formula; symmetry; experimental value; functional; cell volume per atom [Å3/atom]
NiPdCo; #12; -; r²SCAN; 12.2
Ti2HfN2; #71; -; MACE-MPA-0 (machine-learned potential); 12.5
Zn6HgCdSe8; #8; -; PBEsol; 23.9
InAl2NP2; I-4m2; -; r²SCAN; 17.8
AgCsF3; #140; volume 17.94 Å³/atom (diffraction); PBEsol; 17.2
AlSr; #12; -; PBEsol; 35.7
Pt2CoRh6; #12; -; r²SCAN; 13.9
NiZr4Ge; #97; -; PBEsol; 18.6
PbClBr; Pnma; -; r2SCAN+rVV10; 27.1
PdHfSi; #62; volume 16.05 Å³/atom (diffraction); PBEsol; 15.7
V2NiCuO7; #9; -; HSE06; 13.4
Pt2WGe3; #26; -; PBEsol; 15.7
Y2CaO4; #63; -; PBEsol; 13.9
CuNiIrBa; #160; -; MACE-MPA-0 (machine-learned potential); 21.8
Tl3ClBr2; #164; -; PET-OMat-S (machine-learned potential); 37.4
V2CrC2; Cmc21; -; r²SCAN; 9.4
SnAg2MgSe4; #121; -; r²SCAN; 27.4
Ti3O4; #69; -; SevenNet-l3i5 (machine-learned potential); 10.1
Pb2Ru2YLaSi2; #2; -; PBEsol; 21.2
NaICl2; #194; -; r²SCAN; 32.1
HgCd3S4; #221; -; WC; 20.0
Cd7ZnS8; #8; -; MACE-MPA-0 (machine-learned potential); 25.5
Zn3Hg2Te5; #119; -; PBEsol; 30.5
Sr2NiRu3Ge4; C222; -; HSE06; 18.8
Zn4NbTa3; #107; -; mBEEF; 16.4
Ti2NbCo4Ag; P2/m; -; PET-OMat-S (machine-learned potential); 13.6
TaSiGe; #42; -; r²SCAN; 15.3
TlHg2WF6; #71; -; r2SCAN+SOC; 21.7
GaCdAsSe; #160; -; PET-OMat-S (machine-learned potential); 26.6
Sn3Yb; #221; volume 25.68 Å³/atom (diffraction); PBEsol; 24.8
In4GeSb2Se; #42; -; PET-OMat-S (machine-learned potential); 33.8
Ag3CuTi4Zr4; #8; -; PET-OMat-S (machine-learned potential); 19.0